ordered Hf₀.₈Ti₀.₂S₁.₂Se₀.₈ [No. 156], uniaxial [11̄00] strain of -0.5%; CAM-B3LYP; calculated minimum direct band gap: 3.398 eV
BaNb₂O₆ [No. 12]; G0W0+BSE; ground-state direct-exciton binding energy: 1.207 eV; energy of the first bright exciton: 4.832 eV; n_BSE(589 nm): 2.017
Al₄RhRu₃ [No. 65]; PET-OMat-S (machine-learned potential); polycrystalline shear modulus in the Voigt-Reuss-Hill approximation: 101.4 GPa; Hill-averaged Young's modulus: 258.9 GPa; Poisson's ratio (Voigt–Reuss–Hill average): 0.277; longitudinal sound velocity vl (polycrystalline): 6.458 km/s; aggregate shear-wave velocity VS: 3.585 km/s; θD from the mean sound velocity: 498.9 K
MoNb₅Sn₂ [No. 115]; PET-OMAD-S (machine-learned potential); polycrystalline shear modulus in the Voigt-Reuss-Hill approximation: 61.69 GPa; Hill-averaged Young's modulus: 164.5 GPa; single-crystal elastic constant C11: 267.7 GPa; single-crystal elastic constant C12: 115.9 GPa; single-crystal elastic constant C13: 106.8 GPa; single-crystal elastic constant C33: 283.1 GPa
CaNPt [No. 131]; optB88-vdW; softest optical mode frequency at q = 0 (negative if unstable): 59.90 1/cm
Cl₃Pu [No. 176], (0001)-plane biaxial strain: +4.5%, cell clamped out of plane; PBEsol+SOC (remark: doubtful); calculated energy gap: 0.00 eV
Na₂O₄RbSb [No. 121]; DFT-PBEsol (remark: doubtful); hole effective mass (harmonic mean over directions): 3.248 mₑ
BaLu2O4 [Fd-3m]; DFT-PBEsol; softest optical mode frequency at q = 0 (negative if unstable): 82.73 1/cm; direction-averaged optical dielectric constant: 4.141; directionally averaged long-wavelength refractive index: 2.035; birefringence (ne − no): 0.000
ordered BiOBr₀.₅I₀.₅ [No. 99]; DD-r2SCANH; calculated energy gap: 2.61 eV [expt.: BiOBr0.5I0.5 (alloy, P4/nmm): band gap = 1.81 eV (diffuse-reflectance absorption edge)]
ordered Hf₀.₂Zr₀.₈ [No. 71], +2% (010) biaxial strain; PET-MAD-S 1.6 (machine-learned potential) (remark: without LO-TO splitting); top zone-centre optical mode: 169 1/cm
NiO₄Sr₃ [No. 167]; DFT-r2SCAN; atomic volume: 15.4 A^3/atom
Al₄IrRh₃ [No. 123]; MACE-MPA-0 (machine-learned potential); polycrystalline shear modulus in the Voigt-Reuss-Hill approximation: 105.9 GPa; Hill-averaged Young's modulus: 273.1 GPa; single-crystal elastic constant C11: 335.6 GPa; single-crystal elastic constant C12: 156.5 GPa; single-crystal elastic constant C13: 160.1 GPa; single-crystal elastic constant C33: 323.0 GPa